DFT results

## NaSnN in P63mc, (11-20) surface, 10.0 Å film
HSE06 results
calculated minimum direct band gap: 1.318 eV

## γ-CuBr(110) in F-43m, slab thickness = 6.1 Å
HSE06 results
calculated minimum direct band gap: 2.732 eV
experimental value: bulk CuBr (cubic, F-43m): band gap 2.94 eV (300 K, direct)

## rhombohedral MgZnO2(10-10) in R-3m, slab thickness = 5.2 Å
HSE06@PBE results
calculated minimum direct band gap: 2.295 eV
experimental value: MgZnO2 (alloy, P63mc): band gap 4.5 eV (film)

## GaAl2P2As in Imm2
PBE results
calculated minimum direct band gap: 1.567 eV

## monoclinic SnPtS2Se2 in C2/m, ultrathin sheet, 1-layer slab
r2SCAN+rVV10 results
calculated minimum direct band gap: 1.735 eV

## zinc-blende HgTe(110), slab thickness = 4.7 Å
HSE06 results
calculated minimum direct band gap: 1.920 eV
experimental value: bulk HgTe (F-43m): band gap 0.0 eV (300 K)

## GeSiO4 in C2221
LDA results
calculated minimum direct band gap: 3.903 eV

## rhombohedral NaBiS2(11-20) in R-3m, slab thickness = 12.2 Å
r2SCAN results
calculated minimum direct band gap: 2.067 eV
experimental value: NaBiS2 (alloy, Fm-3m): band gap 1.4 eV (nanostructure, optical absorption)

## rhombohedral GeBiSbTe4 in R3m, ultrathin sheet, 1-layer slab
HSE06 results
calculated minimum direct band gap: 0.756 eV
experimental value: bulk GeBiSbTe4 (trigonal, R-3m): band gap 0.2 eV

## pyrite-type SnO2 in Pa-3, (001) surface, 10.2 Å film
HSE06@PBE results
calculated minimum direct band gap: 2.033 eV
experimental value: bulk SnO2 (P42/mnm): band gap 3.6 eV (300 K, optical)

## orthorhombic ZnSn2O5(001) in Cmcm, slab thickness = 10.4 Å
HSE06@PBE results
calculated minimum direct band gap: 2.317 eV

## wurtzite CdSe(10-10) in P6_3mc, slab thickness = 15.2 Å
HSE06 results
calculated minimum direct band gap: 1.916 eV
experimental value: bulk CdSe (P63mc): band gap 1.8 eV (0 K)